We ran PW91 on the barium iron zirconium oxide BaFe2ZrO6 (space group P4/mmm) and found that its magnetic moment is 0.52 μB/atom.
When ordered Si0.5Sn0.5 (space group P63mc) is calculated with GW (G₀W₀@PBE), the calculated band gap Eg is 0.61 eV.
We ran rSCAN on the sodium lithium fluoride NaLi2F3 (space group I4/mmm) (remark: doubtful: it includes the strain energy of another functional's geometry) and found that its ΔEf is -3.02 eV atom⁻¹.
When the W-Ta compound WTa2 (space group P-3m1) is calculated with PET-OMat-S (machine-learned potential), the volume per atom is 17.5 A^3/atom.
When the titanium iridium oxide TiIr3O8 (space group C2/m) (+2.4% strain applied along the [010] axis) is calculated with PBEsol+U, the calculated band gap Eg is 0.00 eV.
Experimentally, unstrained ZnCr2O4 (cubic spinel, Fd-3m) has a highest zone-centre phonon of 688 cm⁻¹ (single crystal, 300 K, Raman scattering). We ran DFT (PBEsol) on zincochromite (ZnCr2O4) (biaxial ε∥ = +1.2%, (001) plane) (remark: not the ground state; without LO-TO splitting) and found that its maximum zone-center phonon frequency (no LO-TO splitting) is 649 cm⁻¹.
We ran r2SCAN+D3(BJ) on Sc4O3S3 (space group P2/m) (external pressure of 4 GPa) and found that its calculated min. direct gap is 0.318 eV.
When HfGeO4 (space group Pmmn) is calculated with DFT (PBE) (remark: without LO-TO splitting), the maximum zone-center phonon frequency (no LO-TO splitting) is 681 cm⁻¹.
Experiment gives SiSe2 (Ibam) a density of 3.65 g/cm³ and a = 5.998 Å (structure determination, on the paper's own axes). When SiSe2 (space group Ibam) is calculated with PBE+D3(BJ), the mass per unit volume is 3.819 g/cm^3, the mean nearest-neighbour (NN) spacing is 2.297 Å, the a is 5.854 Å, the cell length b is 9.469 Å, the c is 5.838 Å and the average nearest-neighbor distance at the 2-coordinate Se site is 2.297 Å.
When PbSnSeTe (space group P4/mmm) (biaxial ε∥ = -2%, (001) plane) is calculated with DFT (PBEsol), the a is 4.316 Å, the c is 6.209 Å, the mass per unit volume is 7.643 g/cm^3, the mean nearest-neighbour (NN) spacing is 3.052 Å, the distance from tin to the closest atom in its first coordination shell is 3.052 Å and the longest center-to-vertex distance in the Sn coordination polyhedron is 3.105 Å.
When NbWN2Cl2 (space group Cm) (under biaxial strain of +2.4% in the (100) plane, other dimensions fixed) is calculated with PBE+D3(BJ), the electronic density of states near the Fermi level (within about 0.2 eV) is 0.288 states/eV per atom, the E(ε) − E(0) is 19.07 meV/atom and the average in-plane stress (σxx + σyy)/2 (tensile > 0) is 8.258 GPa.
When ordered In1.5Al0.5O3 (space group R3) (biaxial ε∥ = +1.6%, (0001) plane) is calculated with HSE06@PBE, the calculated min. direct gap is 3.466 eV.
When ordered CdS0.75Se0.25 (space group P3m1) is calculated with LDA+U, the volume per atom is 24.8 A^3/atom.
When Ge2SiN4 (space group Cc) is calculated with MACE-MPA-0 (machine-learned potential), the ΔEf is -0.35 eV atom⁻¹.
When the lithium copper sulfide LiCuS (space group P-42m) is calculated with DFT (PBE), the conduction-band effective mass is 0.15 mₑ.
When ordered Sc0.5In0.5N (space group I41/amd) is calculated with PET-OMAD-S (machine-learned potential), the elastic modulus C44 is 130.9 GPa, the Hill-averaged Poisson ratio is 0.247, the longitudinal wave velocity of the polycrystalline aggregate is 7.032 km/s, the polycrystalline shear wave velocity is 4.074 km/s and the Debye temperature from elastic wave velocities is 589.6 K.
We ran r2SCAN meta-GGA on the lanthanum scandium aluminum nitride LaSc2AlN4 (space group P2/m) and found that its volume per atom is 12.8 A^3/atom.
We ran rev-vdW-DF2 on ordered HfS0.25Se1.75 (space group P3m1) (biaxial ε∥ = +1%, (0001) plane) (remark: doubtful) and found that its calculated band gap Eg is 0.54 eV.
We ran MS2 on the Nb-Ru-Ag compound Nb2Ru3Ag (space group R-3m) and found that its electronic density of states near the Fermi level (within about 0.2 eV) is 1.611 states/eV per atom.
We ran DFT (PBE) on the cadmium palladium oxide CdPdO2 (space group P4/mmm) and found that its frequency of the lowest Γ-point optical mode (negative values denote imaginary frequencies) is -195.6 cm⁻¹.
When NaI (space group Fm-3m) (-0.5% biaxial strain in the (111) plane) is calculated with PET-OMAD-S+D3(BJ) (machine-learned potential), the E(ε) − E(0) is 0.150 meV/atom and the average in-plane stress (σxx + σyy)/2 (tensile > 0) is -0.153 GPa.
When the niobium zirconium oxide NbZr2O6 (space group Immm) (biaxial ε∥ = -2.4%, (001) plane) is calculated with LAK, the electronic density of states near the Fermi level (within about 0.2 eV) is 0.633 states/eV per atom, the E(ε) − E(0) is 17.47 meV/atom and the average in-plane stress (σxx + σyy)/2 (tensile > 0) is -10.52 GPa.
When YInAlN3 (space group P4mm) (at 12 GPa) is calculated with DFT (PBEsol), the a is 3.226 Å, the c is 13.12 Å, the mass per unit volume is 6.633 g/cm^3, the mean nearest-neighbour (NN) spacing is 2.110 Å, the distance from nitrogen to the closest atom in its first coordination shell is 2.007 Å and the longest center-to-vertex distance in the N coordination polyhedron is 2.531 Å.
In the lab, In0.5Ga0.5As (alloy, F-43m) shows a band gap of 0.72 eV (polycrystal, 300 K, direct, n = 5e16 to 2.5e18 cm-3, photoconductivity). We ran HSE06 hybrid DFT on ordered In0.5Ga0.5As (space group P3m1) and found that its calculated min. direct gap is 0.193 eV.